Calculated properties

SnGe7C4 [Cm], Sb substituting for Ge (site 1 of 7), 1 in 21 by PET-MAD-S 1.6 (machine-learned potential) => substitution energy 1.05 eV
tetragonal cobalt difluoride [P42/mnm], under -1.6% of biaxial strain in the (001) plane by PBE0 => calculated widest gap near the Fermi level 5.669 eV, calculated gap between filled and empty levels 5.669 eV, largest spin moment on one atom 2.624 μB; vs experiment: unstrained CoF2 (P42/mnm): ordered moment = 2.57 μB (for Co, at a low temperature)